Calculated properties

Calculations on Au3Cd (No. 221) with r²SCAN yield a cell length a of 4.162 Å.
With r²SCAN, we obtain for Li2RhAl (No. 216) a cell length a of 5.961 Å. When it is measured, a = 6.011 Å (diffraction).
With r²SCAN+rVV10, we obtain for polar Pca2₁ HfO2 containing Sm on 6.25% of cation sites together with compensating O-site vacancies on 1.56% of O sites (fully relaxed Hf30Sm2O63 supercell, one special quasi-random structure) (remark: not checked against measurements) a cell length a of 5.255 Å, a unit-cell edge b of 5.039 Å and a c of 5.079 Å.
Calculations on Nb5Te4 (I4/m) with r²SCAN yield a cell length a of 10.367 Å and a lattice constant c of 3.722 Å. In the lab, it shows a = 10.231, c = 3.719 Å (Ti5Te4 type).
With r²SCAN, we obtain for lanthanum-doped wurtzite Al0.67Sc0.33N (8.33% of cation sites) ((0001) layer biaxially strained by 0%, one Al28Sc16La4N48 quasirandom cell, no configurational averaging) (remark: not checked against measurements) a cell length a of 3.334 Å and a c of 5.114 Å.
Calculations on wurtzite Al0.67Sc0.33N with Ga on 8.33% of the cation sites ((0001) film at +2% biaxial strain, one quasi-random Al28Sc16Ga4N48 cell) with r²SCAN+rVV10 (remark: not checked against measurements) yield a cell length a of 3.331 Å and a c of 4.884 Å.
Calculations on polar orthorhombic (Pca21) ZrO2 with Y on 6.25% of the cation sites, Ti on 3.12% of the cation sites and compensating vacancies on 1.56% of the O sites (stress-free, one quasi-random Zr29Y2TiO63 cell) with LDA (remark: not checked against measurements) yield a cell length a of 5.206 Å, a unit-cell edge b of 5.035 Å and a c of 5.055 Å.
Calculations on Zn/Ta co-doped zinc-blende AlN (25% Zn and 12.5% Ta, as fractions of cation sites) (fully relaxed Al30Zn12Ta6N48 supercell, one special quasi-random structure) with r²SCAN (remark: not checked against measurements) yield a cell length a of 4.485 Å.
With r²SCAN+rVV10, we obtain for zinc blende Al0.67Sc0.33N with O on 12.5% of the anion sites and compensating vacancies on 4.17% of the cation sites (fully relaxed Al30Sc16N42O6 supercell, one special quasi-random structure) (remark: not checked against measurements) a cell length a of 4.515 Å.
Calculations on polar orthorhombic (Pca21) HfO2 with Y on 6.25% of the cation sites and compensating vacancies on 1.56% of the O sites ((111) film at +2% biaxial strain, one quasi-random Hf30Y2O63 cell) with r²SCAN+rVV10 (remark: not checked against measurements) yield a cell length a of 5.287 Å, a unit-cell edge b of 5.077 Å and a c of 5.107 Å.
Calculations on perovskite-type SrZrO3 ((001) film, -3% epitaxial strain, P21/m structure, pseudocubic cell with a ≤ b) with GGA-PBEsol (remark: not checked against measurements) yield an a-axis length of 3.967 Å, a cell parameter along the b axis of 3.967 Å, a lattice constant c of 4.190 Å, a unit-cell volume per formula unit (V/Z) of 65.93 Å3, a mean interoctahedral B–X–B bond angle of 153.8 ° and a maximum absolute deviation of the lattice angles α, β, γ from 90° of 0.2 °.
Calculations on YMgIn (No. 189) with r²SCAN yield a cell length a of 7.527 Å and a lattice constant c of 4.662 Å.